Computed values

Ba2MgIn3 (#8), (001) biaxial strain, ε = -1.5% / SevenNet-l3i5 (machine-learned potential) / volume 33 Å³/atom
MgYSc2O (#123) / SCAN / volume 19 Å³/atom
ScCu2In3 (#191) / r²SCAN+SOC / volume 20 Å³/atom
TlAuI2 (#12), +1% [001] uniaxial strain / r2SCAN meta-GGA / volume 42 Å³/atom
SnGeSi2O8 (Immm) / GGA-PBEsol / volume 9 Å³/atom
Nb2CSi (#194) / mBEEF / volume 14 Å³/atom
vanadium monoselenide (#194), (0001) biaxial strain, ε = -0.8% / r2SCAN meta-GGA (remark: not the ground state) / volume 19 Å³/atom [lab value: unstrained VSe (P63/mmc): volume = 16.59 Å³/atom (diffraction)]
YTiB4 (#47), m/n superlattice, m = 1, n = 1 / GGA-PBEsol / volume 10 Å³/atom